Formula; Symmetry; experiment; Functional; Remark; Result
a-Be2Ta2O7/4H-SiC interface; -; -; r2SCAN with hybrid band edges; a learned potential made the glass; valence-band edge of the semiconductor above that of the insulator 2.728 eV
hexagonal BN (0001)/rhombohedral Sr2NBr (10-14); -; -; r2SCAN+rVV10; -; "work of separation 0.33 J/m²; minimum distance across the interface d_min 3.17 Å; interface dipole Δ -0.38 eV"
Be3Zr on amorphous ZrO2; -; -; r2SCAN; a learned potential made the glass; "metal work function after separation from the dielectric 3.794 eV; rigid work of separation 3.535 J/m²"
crystalline HfC on amorphous Al2O3 with 7 O/nm² between them; -; -; r2SCAN; "a learned potential made the glass; this method failed its lab check"; metal gate effective work function 4.092 eV
Pd3Cu on amorphous ZrO2; -; -; r2SCAN; "a learned potential made the glass; this method failed a lab check: effective work function on HfO₂"; metal gate effective work function 4.811 eV
Zr3In–GaP (001) interface; -; -; r2SCAN with HSE06 band edges; this method failed its lab check; "n-type Schottky barrier height 1.03 eV; p-type Schottky barrier height 1.21 eV"
Cu (001)–Si3N4 (10−10) (β-silicon nitride type) interface; -; -; r2SCAN+rVV10; -; interfacial spacing d 1.73 Å
ZrSeS on PtTeS; -; -; r2SCAN+rVV10; -; "adhesion energy 14.40 meV/Å²; vdW gap width 3.24 Å; interface dipole Δ -0.067 eV"
rutile-type IrO2 (110)/orthorhombic PtO2 (110); -; -; r2SCAN+rVV10; this method failed a lab check: work of separation; work of separation 3.75 J/m²
Ni (111)–Zr-ended orthorhombic perovskite-structured SrZrO3 (010) interface; -; -; r2SCAN+rVV10 with HSE06 band edges; -; n-type Schottky barrier height 2.18 eV
Fm-3m LuS(100) on Fm-3m GeTe(100); -; -; r2SCAN+rVV10 with HSE06 band edges; this method failed a lab check: a barrier's change between two metals on one substrate; "n-type Schottky barrier height -0.04 eV; p-type Schottky barrier height 0.32 eV"
trigonal SnSe2 (stannic selenide); P-3m1; band gap 1.31 eV (indirect absorption edge at 5-300 K); dielectric-dependent hybrid r2SCAN; -; calculated bandgap including spin-orbit coupling 1.38 eV